Calculated properties

[DFT (r2SCAN)] intermetallic Pd2NbAl (Fm-3m, no. 225): volume per atom = 15.7 Å³ per atom
[r²SCAN+rVV10] BMgNaO3 (C2/m, no. 12): volume per atom = 9.7 Å³ per atom; vs measured: BMgNaO3 (C2/c): volume 10.02 Å³/atom (295 K, diffraction)
[r²SCAN+U] cesium magnesium vanadium fluoride (CsMgVF6) (Imma, no. 74): volume per atom = 15.4 Å³ per atom
[DFT (r2SCAN)] intermetallic TiMnFe4 (F-43m, no. 216): volume per atom = 12.9 Å³ per atom
[DFT (r2SCAN)] ScHf3 (Cmcm): volume per atom = 22.7 Å³ per atom
[DFT (r2SCAN)] B5Be2O11Y (Pna21, no. 33): volume per atom = 9.7 Å³ per atom; vs measured: volume 9.71 Å³/atom (293 K, diffraction)
[hybrid DFT (HSE06)] orthorhombic BiO4Ta: volume per atom = 13.9 Å³ per atom; vs measured: volume 13.72 Å³/atom (diffraction)
[DFT (r2SCAN)] Au2Ga3 (P63/mmc): volume per atom = 18.8 Å³ per atom
[hybrid DFT (HSE06)] scheelite-type CaMoO4: volume per atom = 13.1 Å³ per atom; vs measured: volume 12.99 Å³/atom (298 K, diffraction)
[r²SCAN+rVV10] LiSb4Te7 (P-3m1): volume per atom = 31.1 Å³ per atom
[DFT (r2SCAN)] intermetallic Tc2Al (I4/mmm, no. 139): volume per atom = 13.9 Å³ per atom
[r²SCAN+U] titanium vanadium oxide (TiV3O9) (Cc, no. 9): volume per atom = 15.4 Å³ per atom
[DFT (r2SCAN)] titanium tin oxide (Ti3SnO8) (Immm, no. 71): volume per atom = 10.8 Å³ per atom
[r²SCAN+rVV10] LiMgPdSn-type AlCoFeTi: volume per atom = 11.9 Å³ per atom
[DFT (PBEsol)] B20 RhSn: volume per atom = 16.9 Å³ per atom; vs measured: volume 16.90 Å³/atom (diffraction)
[DFT (r2SCAN)] Ca2HfO4 (Pbca): volume per atom = 13.8 Å³ per atom
[DFT (PBEsol)] Er2Rh3Si (R-3m): volume per atom = 16.5 Å³ per atom
[hybrid DFT (HSE06)] lithium iron aluminum oxide (Li3FeAl2O6) (C2/m, no. 12): volume per atom = 8.4 Å³ per atom
[DFT (r2SCAN)] nickel silicide (Ni5Si) (Cmmm, no. 65): volume per atom = 10.5 Å³ per atom
[r²SCAN0] yavapaiite-type BaGe(PO4)2 (C2/m): volume per atom = 12.9 Å³ per atom; vs measured: volume 12.95 Å³/atom (293 K, diffraction)
[DFT (r2SCAN)] hexagonal InGaO3 (P63/mmc): volume per atom = 11.5 Å³ per atom; vs measured: volume 11.42 Å³/atom (diffraction)
[DFT (r2SCAN)] barium lutetium oxide (Ba3Lu4O9) (R32, no. 155): volume per atom = 16.2 Å³ per atom; vs measured: Ba3Lu4O9 (R3): volume 16.24 Å³/atom (diffraction)
[DFT (r2SCAN)] bismuth zirconium oxide (BiZrO4) (P-1, no. 2): volume per atom = 13.3 Å³ per atom
[DFT (r2SCAN)] lithium titanium nitride (LiTi3N4) (Cmmm, no. 65): volume per atom = 9.3 Å³ per atom
[DFT (r2SCAN)] intermetallic TiNi3Al2 (P-3m1, no. 164): volume per atom = 12.2 Å³ per atom
[r²SCAN+rVV10] half-Heusler BiNiY (F-43m, no. 216): volume per atom = 22.1 Å³ per atom
[DFT (r2SCAN)] intermetallic Pt5Cu2Sn (P4/mmm, no. 123): volume per atom = 14.8 Å³ per atom
[DFT (r2SCAN)] zirconium titanium carbide (ZrTiC) (Imma, no. 74): volume per atom = 15.4 Å³ per atom
[DFT (r2SCAN)] Ba4I3S (P2/c, no. 13): volume per atom = 40.2 Å³ per atom
[DFT (r2SCAN)] Ga4GeS4 (Pa-3): volume per atom = 21.2 Å³ per atom
[DFT (r2SCAN)] Cu2Al (I4/mmm): volume per atom = 12.3 Å³ per atom
[rev-vdW-DF2] Ba2F2Te (I4/mmm, no. 139): volume per atom = 26.5 Å³ per atom